DFT results

ZnPd₂Cr in #69 / DFT-PBEsol / net magnetic moment μ: 0.0 Bohr magnetons per atom
ZnPbF6 in R-3, +1% uniaxial strain along [1-100] / DFT (r2SCAN) / atomic volume: 14 Å³/atom [measured: unstrained ZnPbF6 (R-3): volume = 13.86 Å³/atom (diffraction)]
hexagonal ZnTe in #186, uniaxial [112̄0] strain of +1.5%, laterally clamped / r2SCAN0 / calculated energy band gap: 3.1 eV [measured: ZnTe (P63mc): band gap = 2.3 eV (nanostructure, micro-photoluminescence of single nanowires at room temperature)]
InAgMg₂Se₄ in #121, under 3 GPa pressure / DFT-PBEsol (remark: doubtful) / total (electronic + ionic) dielectric constant: 9
MoZrHfN₃ in #186 / WC / D(E) averaged from about 0.4 eV below to about 0.4 eV above EF: 0.467 states/eV per atom
cubic TiC / HSE03 (remark: without LO-TO splitting) / highest phonon wavenumber at q = 0 (without LO–TO splitting): 532 cm^-1
TiSi₅C₆ in #156 / PBEsol+DMFT / maximum dynamically screened moment of a d shell in the paramagnetic state: 0.000 μ_B / largest instantaneous d-electron local moment: 1.467 μ_B
Ta3NbCr2 in P4/mmm / HISS / atomic volume: 16 Å³/atom
Zn₂HgCdSe₄ in #156, under 4 GPa pressure / r2SCAN+D3(BJ) / calculated smallest direct gap: 0.759 eV
Mg₂NaRbP₂ in #99 / DFT-PBEsol / hole effective mass (harmonic mean over directions): 0.700 m_e / G_VRH: 15.95 GPa / VRH Young's modulus: 39.46 GPa / C11: 78.15 GPa / C12: 6.82 GPa
AgSc₃Mg₂ in #123 / r2SCAN+D3(BJ)-ATM / calculated energy band gap: 0.0 eV
ScAsSe in I4/mmm / DFT-PBEsol / E_form: -1.3 eV per atom
CoIrMnGe in #216, under 6 GPa pressure / DFT (r2SCAN) / atomic volume: 13 Å³/atom
Al₄NiLaGe₂ in #166, (0001) in-plane biaxial strain of +2%, no out-of-plane cell relaxation / DFT-PBEsol / wavenumber of the lowest-lying optical phonon at the Brillouin zone centre (negative if imaginary): 73.98 cm^-1
Na2LaO6I in R-3, -2% biaxial strain in the (11-20) plane / DD-PBE0 / calculated energy band gap: 5.8 eV
SnMg₂GeP₄ in #82 / PET-OMAD-S (machine-learned potential) / G_VRH: 26.65 GPa / VRH Young's modulus: 70.00 GPa / Γ-point frequency of the computational cell's topmost phonon branch: 369.8 cm^-1 / mixing enthalpy with respect to I4̄2d MgGeP₂ and I4̄2d MgSnP₂: 2.835 meV/atom / Poisson's ratio (Hill): 0.313 / longitudinal wave velocity of the polycrystalline aggregate: 5.504 km/s
Pt₃SSe₅ in #156 / r2SCAN+D3(BJ) / cell parameter a: 3.697 angstrom / length of lattice vector c: 15.67 angstrom / mass density: 9.059 g/cm³ / mean nearest-neighbour distance: 2.489 angstrom
HgBaF₄ in #123 / BLYP / atomic volume: 18 Å³/atom
Bi₆Y₃LuLa₂ in #12 / DFT-PBEsol / atomic volume: 32 Å³/atom
Pb₂SnSiO₈ in #71 / hybrid DFT (HSE06) / E_form: -1.3 eV per atom
In₂Al₂P₂AsSb in #1 / PET-OMat-S (machine-learned potential) / E_form: -0.3 eV per atom
MgBaO₂ in #129, under 4 GPa pressure / mBJ / calculated smallest direct gap: 4.316 eV
Zn3Ga3Sb2AsS3 in Cm / PET-OMat-S (machine-learned potential) / G_VRH: 31.21 GPa / VRH Young's modulus: 78.32 GPa / Γ-point frequency of the computational cell's topmost phonon branch: 294.1 cm^-1 / mixing enthalpy with respect to R3m ZnGaAsS and R3m ZnGaSbS: 2.314 meV/atom / Poisson's ratio (Hill): 0.255 / longitudinal wave velocity of the polycrystalline aggregate: 4.502 km/s
GeBiF₅ in #15 / LC-ωPBE / calculated smallest direct gap: 9.078 eV